Calculated properties

DFT-PBEsol predicts that tetragonal YNi5Al2 (I4/mmm, No. 139) has a formation energy of -0.48 eV/atom.

AM05 gives AsTe (Fm-3m) a volume of 25.7 Å³/atom.

r2SCAN+D3(BJ) predicts that rhombohedral BaMgAgGa (R3m, No. 160) has a density of states within about 0.2 eV of the Fermi level of 0.600 states/eV per atom and a mean Fermi velocity of 3.618 10⁵ m/s.

DFT (LDA) predicts that Ti3Al (Pm-3n) has a volume of 15.6 Å³/atom. When Ti3Al (P63/mmc) is measured, the volume is 16.72 Å³/atom (300 K, diffraction).

DFT-PBEsol predicts that trigonal CaCu2Te2 (P-3m1, No. 164) (remark: doubtful: the cell is unstable against strain in DFT) has an elastic constant C11 of 88.97 GPa, an elastic constant C12 of 49.99 GPa, an elastic constant C13 of 39.96 GPa, an elastic constant C33 of 90.08 GPa and an elastic constant C44 of -65.10 GPa.

DFT (r2SCAN) predicts that orthorhombic Ag9Cu (Pmmm, No. 47) has a formation energy of 0.04 eV/atom.

DFT (r2SCAN) predicts that a free-standing 2D crystal of Bi2O2ClBr (remark: without LO-TO splitting) has a highest zone-center phonon frequency of 535 cm-1.

hybrid DFT (HSE06) gives cubic yttrium monocarbide (F-43m, No. 216) a calculated band gap of 0.00 eV.

GFN1-xTB (tight binding) predicts that trigonal Ga2In4P5As (P3m1, No. 156) has a shear modulus (Hill average) of 27.32 GPa, a Young's modulus (Hill average) of 72.14 GPa, an elastic constant C11 of 104.3 GPa, an elastic constant C12 of 47.57 GPa, an elastic constant C13 of 43.75 GPa and an elastic constant C33 of 123.7 GPa.

HSEsol predicts that monoclinic Ti2WAl2 (C2/m, No. 12) (at 10 GPa) has a volume of 14.7 Å³/atom.

hybrid DFT (HSE06) predicts that monoclinic InAl2GaN3As (Pm, No. 6) (remark: doubtful: it includes the strain energy of another functional's geometry) has a formation energy of -0.59 eV/atom.

DFT (LDA) gives body-centered cubic elemental silver (+2.4% uniaxial strain along [001]) a volume of 16.3 Å³/atom. Experiment gives unstrained Ag (Fm-3m) a volume of 17.05 Å³/atom (293 K, diffraction).